Calculated properties

When substitutional Si on the S site (site 2 of 3) in Ag$_3$PS$_4$ (Pmn2$_1$) (substitution level 1/16) is calculated with TASK, the calculated widest gap in the density of states around E$_F$ is 1.093 eV and the calculated HOMO-LUMO gap is 0.303 eV. Measurements on undoped Ag3PS4 (Pmn21) find a band gap of 2.43 eV (powder, diffuse reflectance).